Hf<sub>2</sub>SSe<sub>3</sub> (space group #164) by PBE+D3(BJ) -> lattice parameter along the a axis 3.685 Å, c 24.01 Å, crystal density 7.363 g/cc, average nearest-neighbor distance ⟨d<sub>NN</sub>⟩ 2.623 Å, smallest first-neighbour distance of hafnium 2.540 Å, longest Hf bond length in the first coordination shell 2.675 Å
Mg<sub>3</sub>Zn<sub>2</sub>O<sub>5</sub> (space group #12), +1.5% uniaxial strain along [001] by DFT (PBEsol) -> lattice parameter along the a axis 9.954 Å, b lattice parameter 2.988 Å, c 7.438 Å, crystal density 4.915 g/cc, average nearest-neighbor distance ⟨d<sub>NN</sub>⟩ 2.111 Å, smallest first-neighbour distance of oxygen 2.094 Å
GeSi<sub>5</sub>N<sub>8</sub> (space group #82) by DFT (LDA) -> lattice parameter along the a axis 6.468 Å, c 6.514 Å, crystal density 3.962 g/cc, average nearest-neighbor distance ⟨d<sub>NN</sub>⟩ 1.742 Å, smallest first-neighbour distance of germanium 1.823 Å, longest Ge bond length in the first coordination shell 1.823 Å
3C-SiC, at 4 GPa by DFT (PBE) -> lattice parameter along the a axis 4.353 Å, crystal density 3.229 g/cc, average nearest-neighbor distance ⟨d<sub>NN</sub>⟩ 1.885 Å, smallest first-neighbour distance of silicon 1.885 Å, longest Si bond length in the first coordination shell 1.885 Å, volumetric strain -1.801 %; vs experimental value: SiC (3C, F-43m) at ambient pressure: a = 4.36 Å (300 K), density 3.21 g/cm³
HfTiO<sub>4</sub> (space group #14), +2% uniaxial strain along [100] by DFT (PBEsol) -> lattice parameter along the a axis 5.710 Å, b lattice parameter 4.673 Å, c 5.645 Å, crystal density 7.023 g/cc, average nearest-neighbor distance ⟨d<sub>NN</sub>⟩ 1.970 Å, smallest first-neighbour distance of oxygen 1.943 Å; vs experimental value: unstrained HfTiO4 (Pbcn): density 7.21 g/cm³
perovskite BaZrS<sub>3</sub>, +2% biaxial strain in the (100) plane by DFT (r2SCAN) -> lattice parameter along the a axis 8.589 Å, b lattice parameter 3.978 Å, c 14.73 Å, crystal density 4.286 g/cc, average nearest-neighbor distance ⟨d<sub>NN</sub>⟩ 2.670 Å, smallest first-neighbour distance of barium 3.200 Å; vs experimental value: BaZrS3 (Pnma): a = 7.06, b = 9.981, c = 7.025 Å (on the paper's own axes)
CoPtSi<sub>2</sub> (space group #26), +2.25% biaxial strain in the (001) plane by DFT (PBEsol) -> lattice parameter along the a axis 3.449 Å, b lattice parameter 6.039 Å, c 5.191 Å, crystal density 9.528 g/cc, average nearest-neighbor distance ⟨d<sub>NN</sub>⟩ 2.314 Å, smallest first-neighbour distance of silicon 2.284 Å
CaMg2As2 (space group P-3m1), +1.6% biaxial strain in the (0001) plane by DFT (PBEsol) -> lattice parameter along the a axis 4.407 Å, c 6.971 Å, crystal density 3.378 g/cc, average nearest-neighbor distance ⟨d<sub>NN</sub>⟩ 2.752 Å, smallest first-neighbour distance of arsenic 2.673 Å, longest As bond length in the first coordination shell 3.069 Å; vs experimental value: unstrained CaMg2As2 (Al2CaSi2 type, P-3m1): density 3.4 g/cm³ (X-ray density); unstrained CaMg2As2 (P-3m1): a = 4.34, c = 7.13 Å (diffraction)
B2 RuAl, +1% biaxial strain in the (111) plane by DFT (PBEsol) -> lattice parameter along the a axis 2.990 Å, crystal density 7.954 g/cc, average nearest-neighbor distance ⟨d<sub>NN</sub>⟩ 2.562 Å, smallest first-neighbour distance of ruthenium 2.562 Å, longest Ru bond length in the first coordination shell 2.599 Å, strain along the (111) plane normal -0.614 %; vs experimental value: unstrained RuAl (Pm-3m): a = 2.992 Å (quoted from Fleischer et al.); unstrained RuAl (B2, Pm-3m): density 7.95 g/cm³
Sr<sub>3</sub>FeTa<sub>2</sub>O<sub>9</sub> (space group #5) by PBE+U -> lattice parameter along the a axis 9.825 Å, b lattice parameter 5.781 Å, c 7.100 Å, ∠(a, c) of the conventional cell 91.30 °
GaAl<sub>5</sub>PAs<sub>5</sub> (space group #156), -0.75% biaxial strain in the (0001) plane by DFT (PBE) -> lattice parameter along the a axis 3.714 Å, c 18.33 Å, crystal density 4.627 g/cc, average nearest-neighbor distance ⟨d<sub>NN</sub>⟩ 2.618 Å, smallest first-neighbour distance of phosphorus 2.571 Å, longest P bond length in the first coordination shell 2.579 Å
GeS, atomically thin sheet, +0.8% uniaxial strain in its plane, at right angles to a shortest lattice vector by DFT (PBEsol) -> lattice parameter along the a axis 3.729 Å, average nearest-neighbor distance ⟨d<sub>NN</sub>⟩ 2.377 Å, separation of the outermost nuclei along the surface normal 2.418 Å, smallest first-neighbour distance of germanium 2.377 Å, longest Ge bond length in the first coordination shell 2.503 Å, lateral strain ε<sub>lat</sub> (in-plane) -0.406 %
In<sub>2</sub>GeSiO<sub>7</sub> (space group #8) by DFT (PBE) -> lattice parameter along the a axis 6.721 Å, b lattice parameter 8.863 Å, c 4.889 Å, crystal density 5.168 g/cc, average nearest-neighbor distance ⟨d<sub>NN</sub>⟩ 1.775 Å, ∠(a, c) of the conventional cell 102.5 °
WGeSi (space group #63), -1% biaxial strain in the (010) plane by DFT (r2SCAN) -> lattice parameter along the a axis 4.581 Å, b lattice parameter 8.020 Å, c 4.578 Å, crystal density 11.24 g/cc, average nearest-neighbor distance ⟨d<sub>NN</sub>⟩ 2.621 Å, smallest first-neighbour distance of tungsten 2.619 Å
ScRh<sub>6</sub>C<sub>2</sub>Se<sub>2</sub> (space group #6) by DFT (PBEsol) -> lattice parameter along the a axis 7.131 Å, b lattice parameter 3.199 Å, c 7.177 Å, crystal density 9.117 g/cc, average nearest-neighbor distance ⟨d<sub>NN</sub>⟩ 2.126 Å, ∠(a, c) of the conventional cell 110.1 °
wadsleyite (Mg<sub>2</sub>SiO<sub>4</sub>) (space group #74), -1% uniaxial strain along [001] by DFT (PBEsol) -> lattice parameter along the a axis 5.726 Å, b lattice parameter 11.49 Å, c 8.179 Å, crystal density 3.474 g/cc, average nearest-neighbor distance ⟨d<sub>NN</sub>⟩ 1.786 Å, smallest first-neighbour distance of magnesium 2.020 Å; vs experimental value: Mg2SiO4 (Imma): a = 5.698, b = 11.438, c = 8.257 Å (diffraction, on the paper's own axes); unstrained Mg2SiO4 (beta (modified spinel), Imma): density 3.4729 g/cm³ (from unit cell)
TiF2Br2 (space group Cmmm), +1.6% biaxial strain in the (010) plane by PBE+D3(BJ) -> lattice parameter along the a axis 3.974 Å, b lattice parameter 16.01 Å, c 3.969 Å, crystal density 3.232 g/cc, average nearest-neighbor distance ⟨d<sub>NN</sub>⟩ 2.150 Å, smallest first-neighbour distance of titanium 1.985 Å
In<sub>2</sub>AlP<sub>2</sub>Sb (space group #44), -3% biaxial strain in the (001) plane by DFT (PBEsol) -> lattice parameter along the a axis 4.061 Å, b lattice parameter 4.100 Å, c 18.41 Å, crystal density 4.769 g/cc, average nearest-neighbor distance ⟨d<sub>NN</sub>⟩ 2.499 Å, smallest first-neighbour distance of aluminum 2.404 Å
Ge<sub>5</sub>SiN<sub>8</sub> (space group #166) by DFT (PBEsol) -> lattice parameter along the a axis 5.765 Å, c 14.10 Å, crystal density 6.180 g/cc, average nearest-neighbor distance ⟨d<sub>NN</sub>⟩ 1.907 Å
SbNi6AsO12 (space group F-43m) by PBE+U -> lattice parameter along the a axis 9.523 Å
InScN2 (space group P3m1) by DFT (r2SCAN) -> lattice parameter along the a axis 3.553 Å, c 5.493 Å, crystal density 5.193 g/cc, average nearest-neighbor distance ⟨d<sub>NN</sub>⟩ 2.123 Å
InGa<sub>3</sub>Al<sub>2</sub>As<sub>6</sub> (space group #156), +1% biaxial strain in the (11-20) plane by DFT (r2SCAN) -> lattice parameter along the a axis 4.071 Å, c 20.26 Å, crystal density 4.763 g/cc, average nearest-neighbor distance ⟨d<sub>NN</sub>⟩ 2.484 Å, smallest first-neighbour distance of indium 2.573 Å, longest In bond length in the first coordination shell 2.659 Å
TlGaTi<sub>2</sub>S<sub>6</sub> (space group #25), -1.6% biaxial strain in the (001) plane by DFT (PBEsol) -> lattice parameter along the a axis 4.707 Å
SrGdCuSe<sub>3</sub> (space group #62) by PBE+U -> lattice parameter along the a axis 10.83 Å, b lattice parameter 4.128 Å, c 13.64 Å; vs experimental value: a = 10.681, b = 4.108, c = 13.492 Å (on the paper's own axes)
TaMo<sub>6</sub> (space group #69), +1% uniaxial strain along [010] by DFT (PBE) -> lattice parameter along the a axis 3.175 Å, b lattice parameter 4.558 Å, c 31.30 Å, crystal density 11.10 g/cc, average nearest-neighbor distance ⟨d<sub>NN</sub>⟩ 2.725 Å, smallest first-neighbour distance of molybdenum 2.713 Å
Dy<sub>4</sub>Co<sub>3</sub>Ge<sub>12</sub> (space group #25) by DFT (PBE) -> lattice parameter along the a axis 4.084 Å, b lattice parameter 4.088 Å, c 21.44 Å
NaBiO2 (space group C2/c), -1.5% uniaxial strain along [001] by DFT (PBE) -> lattice parameter along the a axis 7.341 Å, b lattice parameter 7.354 Å, c 5.893 Å, crystal density 6.852 g/cc, average nearest-neighbor distance ⟨d<sub>NN</sub>⟩ 2.212 Å, smallest first-neighbour distance of bismuth 2.137 Å; vs experimental value: NaBiO2 (C2/c): a = 7.392, b = 7.255, c = 5.882 Å (diffraction, on the paper's own axes)
Ca<sub>2</sub>MnZn<sub>2</sub>Ga<sub>9</sub> (space group #21) by DFT (PBE) -> lattice parameter along the a axis 5.043 Å, b lattice parameter 10.18 Å, c 10.28 Å
CdO (space group #225), at 16 GPa by DFT (r2SCAN) -> lattice parameter along the a axis 4.589 Å, crystal density 8.826 g/cc, average nearest-neighbor distance ⟨d<sub>NN</sub>⟩ 2.294 Å, smallest first-neighbour distance of cadmium 2.294 Å, longest Cd bond length in the first coordination shell 2.294 Å, volumetric strain -8.360 %; vs experimental value: CdO (NaCl type, Fm-3m) at ambient pressure: a = 4.695 Å (slightly oxygen-deficient, about CdO0.995); CdO (rock salt, Fm-3m) at ambient pressure: density 8.2386 g/cm³ (300 K, X-ray density)
Ge<sub>3</sub>Si<sub>3</sub>N<sub>8</sub> (space group #6), at 6 GPa by DFT (PBEsol) -> lattice parameter along the a axis 7.737 Å, b lattice parameter 2.971 Å, c 7.767 Å, crystal density 4.431 g/cc, average nearest-neighbor distance ⟨d<sub>NN</sub>⟩ 1.748 Å, smallest first-neighbour distance of germanium 1.798 Å
SnGe3Si2N8 (space group Pm) by DFT (PBEsol) -> lattice parameter along the a axis 7.944 Å, b lattice parameter 3.077 Å, c 8.071 Å, crystal density 4.871 g/cc, average nearest-neighbor distance ⟨d<sub>NN</sub>⟩ 1.802 Å, ∠(a, c) of the conventional cell 119.3 °
CaCdHg6S8 (space group P-42m) by DFT (PBE) -> lattice parameter along the a axis 6.027 Å, c 12.07 Å, crystal density 6.107 g/cc, average nearest-neighbor distance ⟨d<sub>NN</sub>⟩ 2.598 Å, smallest first-neighbour distance of calcium 2.719 Å, longest Ca bond length in the first coordination shell 2.719 Å